DFT results

formula & space group & system & functional & remark & result & expt. \\
\hline
eta-AuSn4 & Ccce & (001) surface, 10.0 Å film & revPBE & - & average DOS within approximately ±0.2 eV of the Fermi level 0.486 states/eV per atom & - \\
wolframite-type TaScO4(010) & P2/c, No. 13 & film thickness 17.0 Å & r2SCAN & - & surface energy per unit area 1.05 J/m2 & - \\
As2Se3 & R-3m, No. 166 & - & PBE+D3(BJ) & - & enthalpy of formation -0.13 eV/atom & As2Se3 (P21/c): formation enthalpy -85.9 kJ/mol (at 298 K, by fluorine combustion calorimetry) \\
Al3Cu2Ag & C2, No. 5 & - & PET-OMat-S (machine-learned potential) & - & enthalpy of formation -0.07 eV/atom & - \\
Co4Ti4SbAs3 & P-43m, No. 215 & - & PBE & - & electron band mass 3.03 mₑ & - \\
K3RbSeS4 & R3m & - & PBE & - & ΔE_mix vs. P-43m Rb4SeS4 and P-43m K4SeS4 1.925 meV atom⁻¹ & - \\
NaCl-type InTe & - & - & MACE-MPA-0 (machine-learned potential) & - & polycrystalline longitudinal elastic wave velocity vl 2.942 km s⁻¹; polycrystalline transverse sound velocity 1.524 km s⁻¹; Debye temperature from elastic wave velocities 161.3 K & InTe (I4/mcm): Debye temperature 169 K (single crystal, calorimetric, T^3 term of the specific heat) \\
CdNiO2 & P3m1 & (11-20) surface, 8.1 Å film & PBE & doubtful: it includes the strain energy of another functional's geometry & surface energy per unit area 0.55 J/m2 & - \\